| formula | symmetry | case | experiment | method | result |
|---|---|---|---|---|---|
| silicon diselenide | C2/c | - | SiSe2 (Ibam): density = 3.65 g/cm³ | r2SCAN+D3(BJ) | unit-cell edge length a 8.330 angstrom; lattice constant b 9.691 angstrom; unit-cell parameter c 5.840 angstrom; ρ 3.674 g/cm^3; average nearest-neighbor distance ⟨d<sub>NN</sub>⟩ 2.280 angstrom; Se–neighbour distance averaged over the 2 closest atoms 2.280 angstrom |
| fluorosulfuryl azide | Cc | under an applied pressure of 1.5 GPa | N3SO2F (Cc): a = 7.002, b = 13.512, c = 5.017 Å (150 K, X-ray diffraction, on the paper's own axes) | r2SCAN+D3(BJ) | unit-cell edge length a 6.708 angstrom; lattice constant b 12.97 angstrom; unit-cell parameter c 4.813 angstrom; ρ 2.337 g/cm^3; average nearest-neighbor distance ⟨d<sub>NN</sub>⟩ 1.326 angstrom; shortest O–neighbor distance in the first coordination shell 1.413 angstrom |
| Sn<sub>6</sub>AuNi<sub>5</sub> | R-3 | under an applied pressure of 4 GPa | - | DFT (r2SCAN) | unit-cell edge length a 6.888 angstrom; unit-cell parameter c 15.20 angstrom; ρ 9.597 g/cm^3; average nearest-neighbor distance ⟨d<sub>NN</sub>⟩ 2.530 angstrom; shortest Ni–neighbor distance in the first coordination shell 2.516 angstrom; d<sub>max</sub> from Ni to its first coordination shell 2.710 angstrom |
| NaScO2 | R3m | - | - | hybrid DFT (HSE06) | unit-cell edge length a 3.143 angstrom; unit-cell parameter c 16.82 angstrom; ρ 3.459 g/cm^3; average nearest-neighbor distance ⟨d<sub>NN</sub>⟩ 2.201 angstrom |
| AgRbCsSb | Ama2 | +3% (001) biaxial strain | - | DFT (r2SCAN) | unit-cell edge length a 6.923 angstrom; lattice constant b 8.741 angstrom; unit-cell parameter c 11.21 angstrom; ρ 4.387 g/cm^3; average nearest-neighbor distance ⟨d<sub>NN</sub>⟩ 3.239 angstrom; shortest Ag–neighbor distance in the first coordination shell 2.717 angstrom |
| Al<sub>3</sub>P<sub>2</sub>As | P3m1 | - | - | DFT (r2SCAN) | unit-cell edge length a 3.917 angstrom; unit-cell parameter c 9.595 angstrom; ρ 2.837 g/cm^3; average nearest-neighbor distance ⟨d<sub>NN</sub>⟩ 2.382 angstrom; shortest As–neighbor distance in the first coordination shell 2.422 angstrom; d<sub>max</sub> from As to its first coordination shell 2.452 angstrom |
| AlGa<sub>2</sub>B<sub>2</sub>As<sub>5</sub> | Cm | - | - | DFT (r2SCAN) | unit-cell edge length a 19.75 angstrom; lattice constant b 3.741 angstrom; unit-cell parameter c 5.296 angstrom; ρ 4.956 g/cm^3; average nearest-neighbor distance ⟨d<sub>NN</sub>⟩ 2.216 angstrom; conventional unit-cell parameter β 105.5 ° |
| Rb2K3AgO2Te | Pmm2 | - | - | DFT (r2SCAN) | unit-cell edge length a 5.374 angstrom; lattice constant b 5.523 angstrom; unit-cell parameter c 9.587 angstrom; ρ 3.243 g/cm^3; average nearest-neighbor distance ⟨d<sub>NN</sub>⟩ 2.596 angstrom |
| AgPtSrGe<sub>2</sub> | I-4m2 | - | - | DFT-PBEsol | unit-cell edge length a 4.420 angstrom; unit-cell parameter c 10.29 angstrom; ρ 8.852 g/cm^3; average nearest-neighbor distance ⟨d<sub>NN</sub>⟩ 2.722 angstrom |
| SnGeSSe | R3m | +1.5% biaxial strain in the (0001) plane | - | DFT (r2SCAN) | unit-cell edge length a 4.040 angstrom; unit-cell parameter c 21.00 angstrom; ρ 5.075 g/cm^3; average nearest-neighbor distance ⟨d<sub>NN</sub>⟩ 2.697 angstrom; shortest Ge–neighbor distance in the first coordination shell 2.678 angstrom; d<sub>max</sub> from Ge to its first coordination shell 3.062 angstrom |
| BN | F-43m | - | a = 3.615 Å (cubic (fcc)), density = 3.48 g/cm³ (cubic, zincblende, theoretical density) | DFT (r2SCAN) | unit-cell edge length a 3.613 angstrom; ρ 3.494 g/cm^3; average nearest-neighbor distance ⟨d<sub>NN</sub>⟩ 1.565 angstrom; B–neighbour distance averaged over the 4 closest atoms 1.565 angstrom |
| GeSi<sub>5</sub> | Imm2 | - | - | DFT (r2SCAN) | unit-cell edge length a 3.872 angstrom; lattice constant b 11.61 angstrom; unit-cell parameter c 5.471 angstrom; ρ 2.877 g/cm^3; average nearest-neighbor distance ⟨d<sub>NN</sub>⟩ 2.360 angstrom; shortest Ge–neighbor distance in the first coordination shell 2.391 angstrom |
| AlIn<sub>2</sub>Sb<sub>3</sub> | Cm | - | - | DFT-PBEsol | unit-cell edge length a 6.424 angstrom; lattice constant b 5.745 angstrom; unit-cell parameter c 8.486 angstrom; ρ 6.772 g/cm^3; average nearest-neighbor distance ⟨d<sub>NN</sub>⟩ 2.888 angstrom; conventional unit-cell parameter β 103.1 ° |
| Ga<sub>2</sub>Se<sub>2</sub>Te | I4<sub>1</sub>md | +1% axial strain in the [001] direction | unstrained Ga2Se2Te (I41md): a = 7.261, c = 10.72 Å (diffraction) | DFT (r2SCAN) | unit-cell edge length a 7.331 angstrom; unit-cell parameter c 10.93 angstrom; ρ 4.805 g/cm^3; average nearest-neighbor distance ⟨d<sub>NN</sub>⟩ 2.458 angstrom; shortest Se–neighbor distance in the first coordination shell 2.430 angstrom; d<sub>max</sub> from Se to its first coordination shell 2.476 angstrom |
| AlCoSi | P2<sub>1</sub>/m | under an applied pressure of 6 GPa | - | DFT (r2SCAN) | unit-cell edge length a 4.499 angstrom; lattice constant b 3.806 angstrom; unit-cell parameter c 4.780 angstrom; ρ 4.886 g/cm^3; average nearest-neighbor distance ⟨d<sub>NN</sub>⟩ 2.279 angstrom; shortest Si–neighbor distance in the first coordination shell 2.230 angstrom |
| Cu<sub>2</sub>PdCoN | P4/mmm | - | - | DFT (r2SCAN) | unit-cell edge length a 3.912 angstrom; d<sub>max</sub> from N to its first coordination shell 1.956 angstrom |
| Al<sub>6</sub>PAs<sub>2</sub>Sb<sub>3</sub> | P3m1 | -1.5% (0001) biaxial strain | - | DFT (r2SCAN) | unit-cell edge length a 4.093 angstrom; unit-cell parameter c 20.73 angstrom; ρ 3.909 g/cm^3; average nearest-neighbor distance ⟨d<sub>NN</sub>⟩ 2.494 angstrom; shortest As–neighbor distance in the first coordination shell 2.464 angstrom; d<sub>max</sub> from As to its first coordination shell 2.494 angstrom |
| scheelite scandium vanadate | - | - | ScVO4 (I41/amd): density = 3600 kg/m³ | DFT (r2SCAN) | unit-cell edge length a 4.865 angstrom; unit-cell parameter c 10.63 angstrom; ρ 4.221 g/cm^3; average nearest-neighbor distance ⟨d<sub>NN</sub>⟩ 1.810 angstrom; Sc–neighbour distance averaged over the 8 closest atoms 2.233 angstrom |
| Ga<sub>3</sub>NP<sub>2</sub> | I-4m2 | -3% axial strain in the [001] direction | - | DFT (r2SCAN) | unit-cell edge length a 3.686 angstrom; unit-cell parameter c 14.80 angstrom; ρ 4.707 g/cm^3; average nearest-neighbor distance ⟨d<sub>NN</sub>⟩ 2.186 angstrom; shortest N–neighbor distance in the first coordination shell 2.071 angstrom; d<sub>max</sub> from N to its first coordination shell 2.071 angstrom |
| CsRbSrSe2O8 | R3m | - | - | DFT (r2SCAN) | unit-cell edge length a 5.816 angstrom; unit-cell parameter c 22.79 angstrom; ρ 4.416 g/cm^3; average nearest-neighbor distance ⟨d<sub>NN</sub>⟩ 1.900 angstrom |
| CdSb<sub>2</sub> | I4<sub>1</sub>22 | +1.5% (110) biaxial strain | - | DFT (r2SCAN) | unit-cell edge length a 8.747 angstrom; unit-cell parameter c 5.150 angstrom; ρ 6.002 g/cm^3; average nearest-neighbor distance ⟨d<sub>NN</sub>⟩ 2.871 angstrom; shortest Cd–neighbor distance in the first coordination shell 2.936 angstrom; d<sub>max</sub> from Cd to its first coordination shell 2.953 angstrom |
| PdNa<sub>2</sub>F<sub>6</sub> | P-3m1 | under an applied pressure of 5 GPa | - | DFT (r2SCAN) | unit-cell edge length a 5.375 angstrom; unit-cell parameter c 3.991 angstrom; ρ 4.430 g/cm^3; average nearest-neighbor distance ⟨d<sub>NN</sub>⟩ 2.022 angstrom; ⟨d⟩ from the Na site to its 12 NNs 2.583 angstrom |
| BiInY<sub>6</sub>O<sub>2</sub> | Fm-3m | - | - | DFT (r2SCAN) | unit-cell edge length a 9.573 angstrom; ρ 6.733 g/cm^3; average nearest-neighbor distance ⟨d<sub>NN</sub>⟩ 2.591 angstrom; shortest In–neighbor distance in the first coordination shell 3.384 angstrom; d<sub>max</sub> from In to its first coordination shell 3.384 angstrom |
| ZnMgS<sub>2</sub> | I-42d | - | - | hybrid DFT (HSE06) | unit-cell edge length a 5.554 angstrom; unit-cell parameter c 11.06 angstrom; ρ 2.996 g/cm^3; average nearest-neighbor distance ⟨d<sub>NN</sub>⟩ 2.380 angstrom; shortest S–neighbor distance in the first coordination shell 2.359 angstrom; d<sub>max</sub> from S to its first coordination shell 2.445 angstrom |